- BiIn$_2$LaTe$_2$S$_2$ in P2/m: B3PW91 calculated band gap 0.96 eV
- Mg2Zn4S3Se3 in P2/m: DFT-r2SCAN calculated band gap 0.23 eV
- KCuS in P63/mmc: WC calculated band gap 0.48 eV
- burnt lime in P4$_2$/mnm: WC calculated band gap 3.05 eV [experiment: CaO (Fm-3m): band gap = 7.0 eV]